Calculated properties

formula & space group & case & method & result & experiment \\
\hline
In2VF6 & C2/m & no spin & BEEF-vdW & computed band-gap energy 0.0 eV & - \\
orthorhombic Ba3SiSe & #74 & - & PBEsol & enthalpy of formation -0.9 eV/atom & - \\
monoclinic Sc2Cu6Ge & #12 & at 9 GPa & TASK & DOS within ~0.2 eV of EF 0.422 states/eV per atom & - \\
YAgS2 & C2/m & - & LAK & enthalpy of formation -1.6 eV/atom & - \\
rhombohedral Ru2CoNi2Al3 & #160 & - & r2SCAN & DOS within ~0.2 eV of EF 0.561 states/eV per atom; spin polarization near EF -55.43 %; highest spin magnetic moment among all atomic sites 2.178 μB & - \\
rhombohedral CaTl2MoWO8 & #160 & - & PBEsol & effective mass of electrons 2.03 m_0 & - \\
hexagonal PtAg5 & #189 & - & PBEsol & enthalpy of formation 0.0 eV/atom & - \\
triclinic C27H22N2O & #2 & at 3 GPa & rVV10 & V/N 8 A^3/atom & C27H22N2O (P-1) at ambient pressure: volume = 9.21 Å³/atom (110 K, diffraction) \\
orthorhombic ordered Cd2Mg0.5Hg0.5BeTe4 & #44 & +3.6% shear strain between [001] and [010] & PBE0 & computed smallest direct gap 2.321 eV & - \\
CaAgAsS4 & I-4 & - & HSE06+BSE & Eb (lowest direct exciton) 0.698 eV & - \\
rhombohedral In3BSb4 & #166 & at 6 GPa & LDA (VWN) & DOS within ~0.2 eV of EF 0.491 states/eV per atom & - \\
tetragonal SrPd2GaAl & #119 & - & PBEsol & V/N 20 A^3/atom & - \\